First-principles data

* Sn2ZnNi (P-3m1, #164), at p = 7.5 GPa: DFT (PBE) calculated VBM–CBM gap 0.00 eV
* MoTiN2 (P-3m1, #164), (0001)-plane biaxial strain: +1.5%, cell clamped out of plane: DFT-LDA avg. Fermi velocity vF 3.365 10⁵ m/s, total energy per atom referenced to zero strain 10.34 meV atom⁻¹, mean in-plane normal stress in the tension-positive convention 11.17 GPa
* CdLa (Pm-3m, #221), in the unit cell of LaZn: SevenNet-0 (machine-learned potential) bulk modulus B 72 GPa
* PbSi4CGe4 (Imm2): LAK calculated VBM–CBM gap 0.00 eV
* MgZnO2 (P4/mmm), -1.5% biaxial strain in the (001) plane: PBE0@PBE calculated VBM–CBM gap 4.39 eV [observed: Mg0.5Zn0.5O (alloy): band gap = 4.5 eV (film)]
* tetradymite-type Sb2SeTe2 (R-3m, #166): PBE+D3(BJ) (remark: without LO-TO splitting) highest optical phonon frequency at Γ 180 cm^-1 [observed: highest zone-centre phonon = 168 cm⁻¹ (rhombohedral tetradymite-type, 300 K, polarised micro-Raman)]
* Cs4V2S5 (Cm): DFT (PBEsol) maximum local spin moment 1.421 Bohr magnetons
* α-V2O5: r2SCAN+D3(BJ)-ATM lowest ω_opt(Γ) (< 0 if imaginary) 64.35 cm^-1, relative permittivity εr (electronic contribution, averaged over directions) 5.135, long-wavelength refractive index n∞ averaged over polarisation directions 2.266 [observed: electronic permittivity = 4, refractive index = 2.42]